{"formula": "BaAgGa6", "sg": "P4/mmm, tetragonal", "case": "gap: HSE06", "xc": "Meep, on r²SCAN", "mask's best-focus shift between two pitches [nm]": 17.3, "contrast of the reticle's dense line/space pattern [%]": 93.6}
{"formula": "Ca4RhIn(11-1) slab", "sg": "C2/c, monoclinic", "xc": "DFT-r2SCAN", "electron work function [eV]": 2.7}
{"formula": "BaZnOS", "sg": "Cmcm", "experimental value": "band gap 3.9 eV (powder, diffuse reflectance)", "xc": "DFT-HSE06", "calculated Eg [eV]": 3.4}
{"formula": "ψ-Au3In2(01-12) slab", "xc": "r²SCAN+rVV10", "electron work function [eV]": 4.7}